Crystal	Symmetry	Case	Functional	Remark	Result	measured
MgZn₃O₄ (magnesium zinc oxide)	Pm	at a pressure of 2 GPa	PBE	-	volume 12.2 Å³/atom	-
CaMn₂SbBi	P3m1	-0.8% [112̄0] uniaxial strain	PET-OMat-S (machine-learned potential)	-	volume 27.1 Å³/atom	-
Mo2S3Te	Imm2	-0.8% uniaxial strain along [100]	LDA	doubtful: the gap is so narrow that the bands may be inverted	CBM effective mass 0.64 m₀	-
2H-tin disulfide	P3̄m1	-	PBE+D3(BJ)	-	relative energy vs. the P63mc polymorph -1.15 meV/atom	-
sodium hexachlorotitanate	Fm3̄m	-	PET-MAD-S 1.6 (machine-learned potential)	without LO-TO splitting	highest phonon wavenumber at q = 0 (without LO–TO splitting) 344 cm⁻¹	-
Li₇NbO₆ (lithium niobium oxide)	R3	under biaxial strain of +3% in the (101̄0) plane	HSE06@PBE	-	theoretical Eg^dir 5.977 eV	-
InNaO	P4/mmm	-	PBEsol	-	mass density 5.145 g/cm^3; average nearest-neighbor distance 2.268 Å; a-axis length 3.344 Å; lattice constant c 4.438 Å; average of the 2 shortest interatomic distances from the Na site 2.365 Å	-
Eu₂Na₄SiAs₄	Cc	-	PBE+U	-	net magnetic moment μ 0.64 μB/atom	-
CdI2	-	sheet, -2% biaxial strain in its plane	HSE06@PBE	-	theoretical Eg^dir 3.544 eV	-
Mg2Cd2S3Se	Cmmm	+1% biaxial strain in the (010) plane	PBEsol+D3(BJ)	without LO-TO splitting	highest phonon wavenumber at q = 0 (without LO–TO splitting) 305 cm⁻¹	-
NbCu intermetallic	P6̄m2	-	PBEsol	-	a-axis length 2.726 Å; lattice constant c 4.605 Å; mass density 8.764 g/cm^3; average nearest-neighbor distance 2.726 Å	-
MgHg₂STe₂	Imm2	+2% [100] uniaxial strain	PBE	doubtful: so small a gap may close between the k-points	theoretical energy band gap 0.04 eV	-
stishovite (SiO2)	P42/mnm	-	GW (G₀W₀@PBE)	-	theoretical energy band gap 8.17 eV	optical gap = 8.75 eV (single crystal, 290 K, optical absorption threshold)
SnSi₂C₃	I4̄m2	-	PBEsol	-	volume 12.0 Å³/atom	-
Sn2AlTaO6	P4/mmm	-	WC	-	theoretical Eg^dir 1.030 eV	-
hexagonal LaCl3	P63/m	-	PBEsol	-	a-axis length 7.427 Å; lattice constant c 4.312 Å; mass density 3.954 g/cm^3; average nearest-neighbor distance 2.916 Å; min. Cl–1NN distance 2.916 Å; maximum first-shell bond length around chlorine 2.931 Å	a = 7.483, c = 4.375 Å, density = 3.89 g/cm³ (hexagonal)
Pb₃HgTe₄ (lead mercury telluride)	R3̄m	-	GFN1-xTB (tight binding)	-	Voigt–Reuss–Hill shear modulus 40.48 GPa; VRH-averaged elastic modulus E 105.3 GPa; second-order elastic constant C11 140.6 GPa; second-order elastic constant C12 43.93 GPa; second-order elastic constant C13 77.67 GPa; second-order elastic constant C33 112.2 GPa	-
TaNbCo₆ intermetallic	P4/mmm	+1.6% [001] uniaxial strain	MACE-MPA-0 (machine-learned potential)	-	strain energy Es 2.153 meV/atom; σ_uniaxial (tensile > 0) 3.553 GPa	-
Mn₂NCl	Pm	-	HSE06	-	net magnetic moment μ 0.00 μB/atom	-
CoAuSn₈ intermetallic	C222	-	PW91	-	formation energy from the elements -0.01 eV/atom	-
ditungsten nitride	P3̄1m	under biaxial strain of +1% in the (0001) plane	PW91	-	near-Fermi-level density of states (DOS, window half-width ≈ 0.2 eV) 0.479 states/eV per atom	-
Co2RuSi	Fm-3m	on the lattice of Co2FeSi	PBEsol	-	net magnetic moment μ 0.84 μB/atom	-
PbTaTe₃ (lead tantalum telluride)	P6₃/mmc	at a pressure of 2 GPa	PBEsol	-	near-Fermi-level density of states (DOS, window half-width ≈ 0.2 eV) 0.563 states/eV per atom	-
TaVN2	P3m1	-2% uniaxial strain along [0001]	PBEsol	-	volume 11.0 Å³/atom	-
NbWAl₆ intermetallic	P4/mmm	at a pressure of 4 GPa	PBEsol	-	frequency of the lowest Γ-point optical mode (negative values denote imaginary frequencies) 127.1 cm⁻¹	-
hexagonal tungsten disilicide	P6₂22	-	r2SCAN	-	a-axis length 4.581 Å; lattice constant c 6.613 Å; mass density 9.948 g/cm^3; average nearest-neighbor distance 2.564 Å; min. W–1NN distance 2.577 Å; maximum first-shell bond length around tungsten 2.670 Å	a = 4.614, c = 6.414 Å (CrSi2 type, hexagonal, 300 K), density = 10.12 g/cm³ (CrSi2 type (C40), X-ray density)
HgAlGaSe4	I-4	-	PET-MAD-S 1.6 (machine-learned potential)	-	B0 37 GPa	-
Hf2MnCo	I4mm	-	PBEsol	doubtful: the average over energy may be far from the value at the Fermi level itself, and can even change the other way	near-Fermi-level density of states (DOS, window half-width ≈ 0.4 eV) 0.725 states/eV per atom	-
TaNbC₂ (tantalum niobium carbide)	P6̄m2	-	PET-MAD-S 1.6 (machine-learned potential)	-	frequency of the lowest Γ-point optical mode (negative values denote imaginary frequencies) 102.2 cm⁻¹	-
NbOsO₄ (niobium osmium oxide)	Cmmm	+2% [100] uniaxial strain	MACE-MPA-0 (machine-learned potential)	doubtful: it relaxed to a cell whose proportions differ from the given one's by over 8%	strain energy Es 2.536 meV/atom; σ_uniaxial (tensile > 0) 3.563 GPa	-
CdSb₂ (cadmium antimonide)	Pna2₁	-	AM05	-	theoretical energy band gap 0.63 eV	-
HfGeSi₄O₁₂	C2	-	HSE06	-	theoretical Eg^dir 6.585 eV	-